1. RuTiGe (P-62m, No. 189): MACE-MPA-0 (machine-learned potential) (remark: doubtful: it relaxed to a cell whose proportions differ from the given one's by over 8%) lowest zone-center optical phonon frequency (negative if imaginary) 78.01 cm⁻¹
2. Ac2Ba2O4IBr (Amm2, No. 38): optB86b-vdW enthalpy of formation -3.09 eV per atom
3. MgTe (R3m, No. 160), at 1.5 GPa: r2SCAN calculated bandgap 3.32 eV; vs lab value: MgTe (phase not stated) at ambient pressure: band gap = 3.49 eV
4. SnGa4As2Se (I-42m, No. 121): r2SCAN enthalpy of formation -0.35 eV per atom
5. Mg2PbSnSe4 (P2/m): PBEsol ⟨d⟩ from the Se site to its 6 NNs 2.890 Å
6. Al3RhIrMo3 (P3m1, No. 156): PET-OMAD-S (machine-learned potential) isotropic shear modulus μ (Hill approximation) 76.70 GPa, VRH Young's modulus 204.1 GPa, second-order elastic constant C11 319.2 GPa, second-order elastic constant C12 152.8 GPa, second-order elastic constant C13 128.4 GPa, second-order elastic constant C33 344.3 GPa
7. Sn2PbSrO6 (R3, No. 146): r2SCAN average volume per atom 15.1 Å3/atom
8. Zn2HgCdSe4 (P3m1, No. 156): PBEsol isotropic shear modulus μ (Hill approximation) 18.82 GPa, VRH Young's modulus 50.78 GPa, second-order elastic constant C11 79.12 GPa, second-order elastic constant C12 43.39 GPa, second-order elastic constant C13 39.18 GPa, second-order elastic constant C33 106.5 GPa
9. Al3NPAs (P3m1, No. 156), -0.5% biaxial strain in the (11-20) plane: PBEsol average volume per atom 17.5 Å3/atom
10. BaPdAg2 (R-3m): r2SCAN (remark: doubtful) 300 K lattice-scattering resistivity in the basal plane 18.20 μΩ-cm, e-ph resistivity at 300 K (I ∥ c) 82.21 μΩ-cm, electron-phonon interaction constant lambda 0.491, electronic mean free path at T = 300 K 7.101 nm
11. gurimite (V2Ba3O8): HSE06 a-axis lattice constant 5.806 Å, lattice parameter c 21.26 Å, density ρ 5.153 g/cm3, mean NN distance 1.918 Å, mean interatomic distance between barium and its 6 nearest neighbouring atoms 2.810 Å; vs lab value: a = 5.762, c = 21.287 Å (diffraction), density = 5.14 g/cm³ (hexagonal, 298 K)
12. AgSb (I41/amd): r²SCAN-L average volume per atom 23.0 Å3/atom
13. TiRb2Cl4Br2 (I4/mmm, No. 139), +2.4% biaxial strain in the (001) plane: LDA energy difference ΔE with respect to the unstrained lattice 1.961 meV atom⁻¹, mean biaxial stress (tension positive) 0.513 GPa
14. delafossite InCuO2 (R-3m, No. 166): PBEsol (remark: without LO-TO splitting) highest phonon wavenumber at q = 0 (without LO–TO splitting) 661 cm⁻¹; vs lab value: highest zone-centre phonon = 678 cm⁻¹ (3-layer polytype, powder, Raman)
15. AlInCu2S4 (I-42m, No. 121): GW (G₀W₀@r²SCAN) calculated Eg^dir 1.267 eV
16. Al3P2As (P3m1, No. 156): PBEsol+SOC calculated bandgap 1.14 eV
17. PtMgLaGe2 (I-4m2, No. 119): PBEsol room-temperature resistivity 19.9 μΩ-cm
18. PbTe2 (Pa-3, No. 205): PBEsol density ρ 6.942 g/cm3, mean NN distance 2.914 Å, a-axis lattice constant 7.620 Å, average distance from the Te site to its first coordination shell 2.763 Å
19. perovskite GaYO3 (Pnma, No. 62): mBJ calculated bandgap 6.00 eV
20. GaB3As4 (R3m, No. 160), at 10 GPa: PBEsol (remark: without LO-TO splitting) highest phonon wavenumber at q = 0 (without LO–TO splitting) 720 cm⁻¹
21. SnCu2Na2Te4 (C2/m, No. 12): PBEsol K0 32 GPa
22. LuTaS4 (C2/c), +0.5% uniaxial strain along [001]: HSE06 calculated Eg^dir 1.405 eV, energy difference ΔE with respect to the unstrained lattice 0.221 meV atom⁻¹, uniaxial stress (tension positive) 0.672 GPa
23. WO3 (Pbcn), at 6 GPa: HSE06 (remark: doubtful: two programs disagree under PBEsol) mean NN distance 1.774 Å, d_min(W–first shell) 1.750 Å, distance from W to its farthest first-shell neighbor 2.104 Å
24. Ga2InPAs2 (Cm, No. 8): HSE06 electron effective mass 0.07 m₀